B19 MoIr (Pmma): calculated and measured properties

Volume. Calculations give 14.25 Å³/atom with HSEsol+SOC, 14.29 Å³/atom with DFT (LDA), 14.73 Å³/atom with DFT-r2SCAN, 14.49 Å³/atom with DFT-HSE06, 14.79 Å³/atom with PET-MAD-S 1.6 (machine-learned potential), 14.8 Å³/atom with optB86b-vdW, 14.98 Å³/atom with PW91, 14.52 Å³/atom with PET-OMAD-S (machine-learned potential), 14.62 Å³/atom with OFR2, 14.54 Å³/atom with DFT-PBEsol, 14.72 Å³/atom with r2SCAN+SOC, 15.06 Å³/atom with optB88-vdW, 14.96 Å³/atom with DFT-PBE and 14.47 Å³/atom with MS0. In the lab it is 14.64 Å³/atom (diffraction).

Band gap. Calculations give 0.00 eV with DFT-r2SCAN, 0.00 eV with r2SCAN+SOC, 0.00 eV with DFT-HSE06, 0.00 eV with PW91+SOC, 0.00 eV with DFT (LDA), 0.00 eV with MS0, 0.00 eV with LDA+SOC, 0.00 eV with revTPSS, 0.00 eV with DFT-PBEsol, 0.00 eV with PW91, 0.00 eV with optB88-vdW, 0.00 eV with rMS-RPBEl, 0.00 eV with OFR2 and 0.00 eV with DFT-PBE. Measurements give 0 eV (a metal, no gap).

Superconducting temperature. Calculations give 2.4 K with r2SCAN, by McMillan's formula, 2.2 K with DFT-r2SCAN, 1 K with PBEsol + spin-orbit coupling, by Allen and Dynes formula, 1 K with isotropic Eliashberg theory in PBEsol, 0.91 K with PBEsol + spin-orbit coupling, 1 K with PBEsol + spin-orbit coupling, by McMillan's formula, 2.4 K with r2SCAN, by Allen and Dynes formula and 1.3 K with anisotropic Eliashberg theory in PBEsol. Experiment gives 8.8 K (atomically ordered).